First-principles data

DFT-PBEsol predicts that SC16 AsGa [Pa-3] ((111) in-plane biaxial strain of +1.5%) (remark: doubtful: differences from other cells or methods may come from unequal k-meshes, smearings or other settings) has a lowest ω_opt(Γ) (< 0 if imaginary) of 60.03 cm-1.

PET-OMAD-S+D3(BJ) (machine-learned potential) gives KLi2As (potassium lithium arsenide) [R-3m] an average volume per atom of 21.2 Å³/atom.

DFT-r2SCAN gives HgSSeZn [Cc] (uniaxially strained by -1.2% along [010]) an average volume per atom of 24.0 Å³/atom.

MACE-MPA-0 (machine-learned potential) gives K2RbBiF6 (potassium rubidium bismuth fluoride) [R3] (biaxially strained by +3% in the (11-20) plane, cell otherwise fixed) a total energy per atom referenced to zero strain of 5.807 meV atom⁻¹ and a mean in-plane stress (negative in compression) of 1.293 GPa.

r²SCAN+SOC gives the Ta-Hf-W compound Ta2HfW5 [Pmm2] a heat of formation of 0.14 eV/atom.

PBEsol+SOC gives beta-ErH2 [Fm-3m] (-2% biaxial strain in the (110) plane) a near-Fermi-level density of states (DOS, window half-width ≈ 0.2 eV) of 2.126 states/eV per atom, a max. atomic spin moment m_s of 2.403 μB and a magnitude of the largest atomic orbital magnetic moment of 3.054 μB. In experiments on unstrained ErH2 (Fm-3m), the ordered moment is 2.75 μB (powder, for Er, 166Er Mössbauer hyperfine field).

DD-RSH-CAM gives O6SbScZn2 [R3] (uniaxially strained by +2.4% along [0001]) a calculated band gap E_g of 5.84 eV.

MACE-MPA-0 (machine-learned potential) gives Ge3O8Si [P-4] ((001) in-plane biaxial strain of +1.2%) (remark: without LO-TO splitting) a top zone-centre optical mode of 986 cm-1.

HLE17 gives Sr2HgO3 [I4/mmm] a m_e* of 0.40 m0.

optB88-vdW predicts that Mg5CdO6 (magnesium cadmium oxide) [P2/m] has an average volume per atom of 10.4 Å³/atom.

DFT-HSE06 predicts that FNTh [R-3m] ((0001) in-plane biaxial strain of +2.25%) has a calculated band gap E_g of 3.31 eV. As measured, unstrained FNTh (R-3m) has a band gap of 3.0 eV (approximate experimental value).

DFT-HSE06 gives the Ca-Cu compound Ca3Cu2 [Immm] a near-Fermi-level density of states (DOS, window half-width ≈ 0.2 eV) of 0.637 states/eV per atom.

DFT-PBEsol predicts that La2PtPdP2 (lanthanum platinum palladium phosphide) [P-6m2] (biaxially strained by +2% in the (0001) plane, cell otherwise fixed) (remark: without LO-TO splitting) has a top zone-centre optical mode of 253 cm-1.

PBEsol+DMFT gives La5Nb2O12 (lanthanum niobium oxide) [C2/m] a largest screened d-shell local moment in the paramagnetic phase of 0.211 μB, a highest instantaneous on-site magnetic moment of the d electrons of 1.413 μB and a QP mass enhancement of 1.358.

DFT-r2SCAN predicts that La5YMo2O12 (lanthanum yttrium molybdenum oxide) [P1] (remark: not the ground state) has a heat of formation of -3.21 eV/atom.

B1WC predicts that MgZnO2 (magnesium zinc oxide) [Pmmn] ((100) in-plane biaxial strain of +1.5%) has a calculated band gap E_g of 3.80 eV. As measured, Mg0.5Zn0.5O (alloy) has a band gap of 4.5 eV (film).

DFT-r2SCAN gives BInN2 [P-4m2] ((110) in-plane biaxial strain of -0.75%) a lattice strain perpendicular to the (110) planes of 0.750 %.

rVV10 gives GeSc2Te4 [R-3m] ((0001) in-plane biaxial strain of +0.5%) (remark: without LO-TO splitting) a top zone-centre optical mode of 229 cm-1.

DFT-r2SCAN predicts that BeHgS2 (beryllium mercury sulfide) [P-4m2] has a m_e* of 0.19 m0.

DFT-r2SCAN predicts that BaBrCl [P4/nmm] (remark: without LO-TO splitting) has a top zone-centre optical mode of 162 cm-1.

RPA@r²SCAN predicts that the Ti-V-Ru compound TiV2Ru [F-43m] has a heat of formation of -0.28 eV/atom.

DFT-r2SCAN predicts that Sr2ZrPdO6 (strontium zirconium palladium oxide) [Fm-3m] has a total (electronic + ionic) dielectric constant of 29.4.

DFT-HSE06 gives pyrite-type TiO2 [Pa-3] a heat of formation of -2.97 eV/atom. When TiO2 (phase not stated) is measured, the formation enthalpy is -939.7 kJ/mol (298.15 K).

MACE-MPA-0 (machine-learned potential) gives Mg2Hg2ZnS5 (magnesium mercury zinc sulfide) [I-4m2] a G_H of 19.52 GPa, a Hill Young's modulus E_H of 52.36 GPa, a c11 of 88.85 GPa, a c12 of 26.94 GPa, a c13 of 48.04 GPa and a c33 of 71.37 GPa.